Calculated properties

compound	space group	functional	shear modulus of elasticity [GPa]	Young's modulus [GPa]	experiment
MnTa₁₅C₁₆	Im3̄m, No. 229	r2SCAN	211	519	-
AlGaCo₄U₄	P2/m, No. 10	r2SCAN	86	220	-
Pd6B	C2/c	r2SCAN	43	119	-
PaTh₃La₃O₁₃	R3m, No. 160	r2SCAN	72	189	-
CoZnCa₃O₆	C2/c, No. 15	r2SCAN+U	63	162	-
ordered FeGe₀.₇₅Si₀.₂₅	R3, No. 146	r2SCAN	91	223	-
ThC	P3̄m1, No. 164	r2SCAN	55	144	-
Zn₃B₂O₆	R3̄c, No. 167	r2SCAN	28	78	-
VCrF₅	C2/c, No. 15	r2SCAN+U	30	72	-
Re₃HSe₄	C2/m, No. 12	r2SCAN+rVV10	29	74	-
Sn₄Pd₄Co₃ZrSc₃	R3m, No. 160	PBEsol	47	126	-
Sn₂InV₉	P3̄c1, No. 165	r2SCAN	66	167	-
TcCrOF₅	P2/c, No. 13	r2SCAN+U	45	99	-
Th₂COTe	Cccm, No. 66	r2SCAN+rVV10	40	103	-
Fe4RhPd	P3m1	r2SCAN	65	176	-
Ni₂₀V₃P₆	Fm3̄m, No. 225	r2SCAN	72	193	-
Fe₂O₃	C2/m, No. 12	r2SCAN+U+rVV10	65	174	Fe2O3 (R-3c): Young's modulus 228 GPa (298 K); Fe2O3 (hematite, R-3c): shear modulus 91 GPa (298 K, isotropic average)
ordered W₄.₇₅Mo₀.₂₅Si	P4/mmm, No. 123	r2SCAN	168.7	426	-
Zn₃Hf	I4/mmm, No. 139	r2SCAN	43	115	-
Ga₂Sc₄FeCu₅O₁₃	P6̄m2, No. 187	r2SCAN+U	49	134	-
AlFeTi	P3̄m1, No. 164	r2SCAN	91	221	-
zinc-blende BiIn	-	r2SCAN+rVV10	17	44	-
Ti₅Zr₃Fe₃Li₄Na₉O₂₇	P1, No. 1	r2SCAN	56	142	-
BPO₄	C222₁, No. 20	r2SCAN	79	159	-